Task: estimate the SOGGA result for Se2 Ta2 Te1 (space group Pm).
Answer: computed band gap 0.00 eV

Q: What does HSE give for Pd1 Sn2 Sr1 Zn1 (100) (space group P4/nmm) (6.8 Å thick film)?
A: The computed band gap is 0.00 eV.

Q: What does HSE give for Ag2 S5 Sr2 U1 (space group C2/m)?
A: The computed band gap is 1.72 eV.

Task: estimate the HSE result for Pd1 Se1 Te1 (010) (space group P2_1/m) (11.7 Å thick film).
Answer: computed band gap 0.00 eV

Task: estimate the GW (G0W0 from r2SCAN) result for Ge1 Hf1 Mg2 O6 (space group R3).
Answer: computed band gap 6.61 eV

Q: What does rVV10 give for PtPd3 (space group P-6m2)?
A: The computed band gap is 0.00 eV.

Task: estimate the HSE result for Al2 As1 Cu1 Se2 (100) (space group I-4m2) (3.9 Å thick film).
Answer: computed band gap 1.82 eV

Task: estimate the BLYP+D3 result for a freestanding sheet of Cl3 In1.
Answer: computed band gap 3.31 eV

Task: estimate the GGA-PBEsol result for the (11-20) surface of NbPtCu (space group P-6m2) (4.3 Å film).
Answer: computed band gap 0.00 eV

Q: What does DFT-LDA give for Br1 Ca1 H1 S1 (space group P6_3mc)?
A: The computed band gap is 3.85 eV.

Q: What does HSE give for Hf1 P6 Y5 (010) (space group C2/m) (5.9 Å thick film)?
A: The computed band gap is 0.00 eV.

Task: estimate the GGA-PBEsol result for Mo1 N4 V3 (space group P-6m2).
Answer: computed band gap 0.00 eV

Task: estimate the HSE result for the (100) surface of Hf8Si (space group I4/mmm) (13.9 Å film).
Answer: computed band gap 0.00 eV

Q: What does r²SCAN give for the (100) surface of Zr3Cr2N5 (space group C2/m) (13.1 Å film)?
A: The computed band gap is 0.00 eV.

Q: What does HSE give for S2 Te2 Y3 (space group C2/m)?
A: The computed band gap is 0.00 eV.

Q: What does HISS give for the (100) surface of SrZnO2 (space group Pna21) (9.4 Å film)?
A: The computed band gap is 3.91 eV.
Measurements on SrZnO2 (Pnma) find a band gap of 3.95 eV (nanostructure, optical absorption edge).

Q: What does r2SCAN+rVV10 give for Ge1 Rh5 Sc6 (001) (space group Immm) (13.7 Å thick film)?
A: The computed band gap is 0.00 eV.

Task: estimate the HSE result for Si3 Ti2 V1 (010) (space group Amm2) (7.5 Å thick film).
Answer: computed band gap 0.00 eV

Q: What does HSE give for the (110) surface of Sn3Se4 (space group C2/m) (7.6 Å film)?
A: The computed band gap is 1.02 eV.

Q: What does HSE06@PBE give for the (010) surface of TaNbO5 (space group P21/m) (5.7 Å film)?
A: The computed band gap is 4.24 eV.

Task: estimate the HSE03 result for C1 Ge2 Mn2 Zr2 (space group I4/mmm).
Answer: computed band gap 0.00 eV

Q: What does r²SCAN give for Ba1 Ga2 Ni3 (100) (space group P-1) (8.2 Å thick film)?
A: The computed band gap is 0.00 eV.

Task: estimate the HSE result for Fe1 Ta6 V1 (100) (space group I4/mmm) (11.2 Å thick film).
Answer: computed band gap 0.00 eV

Q: What does HSEsol give for Ag1 Au1 Mg2 (110) (space group Fm-3m) (13.9 Å thick film)?
A: The computed band gap is 0.00 eV.

Task: estimate the HSE12s result for Cu2 Ir1 Ni1 (110) (space group P4mm) (7.4 Å thick film).
Answer: computed band gap 0.00 eV

Q: What does GGA-PBEsol give for Co1 Fe1 Ni2 Pt4 (100) (space group I4/mmm) (9.5 Å thick film)?
A: The computed band gap is 0.00 eV.

Task: estimate the N12-SX result for a freestanding sheet of Hf4 Pt1 S10 (space group C2/m) (2L).
Answer: computed band gap 2.19 eV

Q: What does optB88-vdW give for P1 Pd6 Sb2 (space group P-62m)?
A: The computed band gap is 0.00 eV.

Task: estimate the HSE result for Rh2 Ru1 (001) (space group I4/mmm) (11.3 Å thick film).
Answer: computed band gap 0.00 eV

Q: What does DFT-LDA give for Cd3STe2 (space group Imm2)?
A: The computed band gap is 0.27 eV.

Task: estimate the r2SCAN+rVV10 result for Ge3 S1 Se2 (space group Amm2).
Answer: computed band gap 0.00 eV

Q: What does HISS give for Cu2 Ga2 La1 Mg1 (space group P-3m1)?
A: The computed band gap is 0.00 eV.